Simulation summary

- Mo2Sn3S10 (C2/m), -1.2% uniaxial strain along [010]: rev-vdW-DF2 longest distance from Sn to its first shell of neighbours 2.616 Å, mean transverse strain 0.462 %
- Ge3Si (P-4m2), +0.75% uniaxial strain along [100]: PBE (remark: without LO-TO splitting) highest zone-center phonon frequency 383 cm-1
- cobalt(II) selenide (P6_3/mmc), on the lattice of TiSe: r²SCAN net magnetic moment 1.2 μB/atom
- titanium dibromide, atomically thin sheet, +1.2% uniaxial strain along a shortest lattice vector: PBEsol ionization energy 4.3 eV
- In3Al2GaP3As3 (Cm), -1% uniaxial strain along [001]: PBE hole mass (harmonic mean over directions) 0.142 m_e, energy relative to the unstrained cell 0.742 meV/atom, uniaxial stress, positive in tension -0.940 GPa
- SnZr2WTe8 (P3m1): LDA density of states within about 0.4 eV of the Fermi level 0.557 states/eV per atom
- Cs2PtGe2 (P-3m1): PBEsol density 4.535 g/cm³, mean distance to the nearest neighbour 2.805 Å, lattice constant a 6.133 Å, lattice constant c 6.813 Å, mean distance from the Ge site to its first shell of neighbours 2.187 Å
- MgZnO2 (P-4m2): PBEsol volume 12 Å³/atom
- Cu4ClI3 (Cm), +5.4% shear strain between [001] and [010]: PBEsol mean electron effective mass 0.18 m_e
- cooperite (platinum monosulfide), +1.8% shear strain between [110] and [001]: r²SCAN lowest optical phonon at the zone centre (negative if imaginary) 108.0 cm⁻¹
- PbCdI4 (P3m1): r2SCAN+rVV10 (remark: without LO-TO splitting) highest zone-center phonon frequency 139 cm-1
- Pb3Si4C3Ge4 (R3m), on the lattice of Sn3Si4C3Ge4: PBEsol density of states within about 0.4 eV of the Fermi level 0.284 states/eV per atom
- WNb6 (Fmmm): PBEsol density 10.26 g/cm³, mean distance to the nearest neighbour 2.780 Å, lattice constant a 3.245 Å, lattice constant b 4.541 Å, lattice constant c 32.55 Å, mean distance from the Nb site to its 8 nearest neighbours 2.819 Å
- PtPdNi2 (Cm), spins ferromagnetic: PBEsol formation energy 0.0 eV/atom
- Sr2TiSnO6 (I4/m): PBEsol formation energy -2.8 eV/atom
- manganese thiochromite (C2/m): PBEsol largest spin moment on one atom 3.648 μB; vs experiment: MnCr2S4 (Fd-3m): ordered moment = 4.7 μB (powder, for Mn, 4.2 K, neutron diffraction)
- KLiTe (P4/nmm), -1.5% biaxial strain in the (001) plane: rev-vdW-DF2 energy relative to the unstrained cell 1.743 meV/atom, mean in-plane stress, positive in tension -0.649 GPa
- Cu2GaAlO4 (P2/m): PBEsol mean distance from the Ga site to its 6 nearest neighbours 1.983 Å
- HfZrN (Pm): r²SCAN (remark: doubtful) shortest distance from Hf to its first shell of neighbours 2.214 Å
- B2 AuZn, -1.2% biaxial strain in the (001) plane: SevenNet-0 (machine-learned potential) lowest optical phonon at the zone centre (negative if imaginary) 100.2 cm⁻¹
- HfNb3O8 (Immm): PBE (remark: doubtful: it includes the strain energy of another functional's geometry) formation energy -2.8 eV/atom
- ZnAl6SnN8 (Pm), -4.5% uniaxial strain along [010]: PBE calculated smallest direct gap 2.000 eV
- GeHf2N4 (Pm): PET-OMat-S (machine-learned potential) formation energy -1.0 eV/atom
- Nb2Se3 (P2_1/m): PBEsol (remark: doubtful: it includes the strain energy of another functional's geometry) formation energy -0.9 eV/atom
- hexagonal boron nitride, -1.6% uniaxial strain along [11-20]: GFN1-xTB (tight binding) volume 9 Å³/atom; vs experiment: unstrained BN (P63/mmc): volume = 9.04 Å³/atom (diffraction)
- Sn2OF2 (C2/m), -0.5% biaxial strain in the (001) plane: HSE06@PBE (remark: doubtful: the k-points may have missed a band edge, or a crossing of bands) calculated band gap 3.2 eV
- InGa3O6 (Cm): RPBE (remark: doubtful: it includes the strain energy of another functional's geometry) formation energy -1.5 eV/atom
- Sn3Si7 (R3m): HSEsol calculated band gap 0.6 eV
- indium(I) iodide, atomically thin sheet: HSEsol calculated smallest direct gap 2.527 eV
- Hf2Mo3N5 (I4/mmm): PBE formation energy -0.8 eV/atom
- CdHgAsBr (R3m): PBEsol lattice constant a 4.464 Å, lattice constant c 21.44 Å, density 6.298 g/cm³, mean distance to the nearest neighbour 2.636 Å
- Pt2NiGe2 (Amm2), at 5 GPa: PBE density of states within about 0.2 eV of the Fermi level 0.414 states/eV per atom